Simulation summary

Compound & Space group & System & Method & Result & measured \\
\hline
PtCo₇Ge₇Si & Cm, #8 & biaxial ε∥ = -2%, (010) plane & PET-OMat-S (machine-learned potential) & E_strain 4.593 meV/atom; mean in-plane normal stress in the tension-positive convention -2.491 GPa & - \\
M-YTaO4 & C2/c & - & MACE-MPA-0+D3(BJ) (machine-learned potential) & V/N 12.4 Å^3/atom & YTaO4 (P2/c): volume 12.25 Å³/atom (diffraction) \\
Cu₆ZnGe & P6̄m2, #187 & - & MS2 & average DOS within approximately ±0.2 eV of the Fermi level 0.298 states/eV per atom & - \\
NiFe & Fmmm, #69 & - & DFT-PBE & total magnetic moment per atom 1.57 μ_B/atom & Fe0.5Ni0.5 (alloy, Fm-3m): saturation moment per atom 1.56 μB (single crystal, 300 K, disordered, volume magnetization) \\